Calculated properties

r²SCAN gives CaAu4P2 (P42/mnm) a volume per atom of 19.0 Å³ per atom.
HSE gives tetragonal FeNiTe₈Y₁₀ (#83) a volume per atom of 28.2 Å³ per atom.
MACE-MPA-0 (machine-learned potential) gives LiAlO2 (I41/amd) a volume per atom of 8.1 Å³ per atom. When LiAlO2 (P41212) is measured, the volume is 10.43 Å³/atom (345 K, diffraction).
GGA-PBEsol predicts that trigonal AgAuPdSn (#156) has a volume per atom of 18.0 Å³ per atom.
PET-MAD-S 1.6 (machine-learned potential) gives Cu8GaAl2 (P-1) a volume per atom of 12.2 Å³ per atom.
MACE-MPA-0 (machine-learned potential) predicts that Cu2CdGeSeS3 (Cm) has a volume per atom of 21.2 Å³ per atom.
MACE-MPA-0+D3(BJ) (machine-learned potential) predicts that monoclinic Ba₂GeO₂S₂ (#11) has a volume per atom of 22.5 Å³ per atom.
r²SCAN predicts that trigonal Cd₂S₂TeZn (#156) has a volume per atom of 26.4 Å³ per atom.